Calculated properties

Q: What does DFT-r2SCAN give for Sc3Hf2ZrIr6 in Cmmm?
A: The formation enthalpy is -1.04 eV per atom.

Q: What does DFT-PBEsol give for B2 AgSc (biaxially strained by -1% in the (001) plane)?
A: The V/N is 19.3 Å³ per atom.
Experimentally, unstrained AgSc (Pm-3m) has a volume of 19.86 Å³/atom (diffraction).